Calculated properties

Calculations on CaIrRhO6 in P312, trigonal with HSE06 (remark: doubtful; without LO-TO splitting) yield a highest zone-center phonon of 810 cm-1.
Calculations on ordered Cd0.2Zn0.8S in R3m, rhombohedral (+5.4% shear strain between [0001] and [11-20]) with LDA yield a calculated smallest direct gap of 1.260 eV. Experiment gives Cd0.2Zn0.8S (alloy, F-43m) a band gap of 3.25 eV (film, 190 nm, optical absorption).
With HSE06, we obtain for Cr3Si-type Nb3Rh a volume of 17 Å³/atom. As measured, Nb3Rh (Pm-3n) has a volume of 16.73 Å³/atom (diffraction).
With PET-MAD-S 1.6 (machine-learned potential), we obtain for AuCaSb in F-43m a volume of 26 Å³/atom. Experiment gives AuCaSb (P63/mmc) a volume of 23.85 Å³/atom (diffraction).